Simulation summary

Experimentally, unstrained LaAlO3 (R-3c) has a band gap of 5.6 eV (single crystal, optical measurement). At the HSE06@PBE level, cubic LaAlO3 (Pm-3m) (+1% uniaxial strain along [001]) shows a calculated smallest direct gap of 5.205 eV.
Experimentally, BaSe (NaCl structure, Fm-3m) at ambient pressure has a smallest direct gap of 3.66 eV (2 K, at X). At the HSEsol level, rock salt BaSe (Fm3̄m, #225) (P = 0.5 GPa) shows a calculated smallest direct gap of 2.944 eV.
In experiments on WSSe (alloy, P63/mmc), the optical gap is 1.77 eV (1 layer, micro-photoluminescence peak). At the r²SCAN level, WSSe (P-6m2) shows a calculated smallest direct gap of 1.085 eV.
According to HSE06@PBE, monoclinic B₃Al₂As₅ (C2, #5) has a calculated smallest direct gap of 2.312 eV.
According to rSCAN, rhombohedral InGaAl₂O₆ (R3, #146) (P = 7.5 GPa) has a calculated smallest direct gap of 4.360 eV.
In experiments on ZnTe (P63mc), the band gap is 2.3 eV (nanostructure, micro-photoluminescence of single nanowires at room temperature). At the PBEsol0 level, wurtzite ZnTe shows a calculated smallest direct gap of 2.593 eV.
According to WC, tetragonal Li₄SrSe₂I₂ (P4/mmm, #123) has a calculated smallest direct gap of 2.013 eV.
At the GW (G0W0 from PBE) level, trigonal Ga₂AlPAs₂ (P3m1, #156) (under biaxial strain of -1% in the (0001) plane) shows a calculated smallest direct gap of 1.620 eV.